ZnGeCl6 (space group R-3) by PBE → density ρ 3.206 g/cm3, ⟨d$_{NN}$⟩ 2.368 Å, unit-cell parameter a 6.182 Å, c-axis length 16.46 Å, average of the 6 shortest interatomic distances from the Ge site 2.348 Å
cuprite (copper(I) oxide), under uniaxial strain of +1.5% in the [111] direction by PBEsol → average volume per atom 12.6 Å³ per atom [experiment: unstrained Cu2O (Pn-3m): volume 12.96 Å³/atom (diffraction)]
NiAs-type chromium antimonide (space group P6$_3$/mmc), P = 10 GPa by r²SCAN → near-Fermi-level density of states (DOS, window half-width ≈ 0.2 eV) 0.421 states/eV per atom, spin polarization P close to the Fermi level 55.01 %, largest on-site spin moment 3.054 μB [experiment: CrSb (hexagonal, P63/mmc) at ambient pressure: ordered moment 2.7 μB (for Cr, neutron diffraction)]
InB$_2$Sb$_3$ (space group Imm2) by PBEsol (remark: doubtful: it includes the strain energy of another functional's geometry) → heat of formation 0.42 eV/atom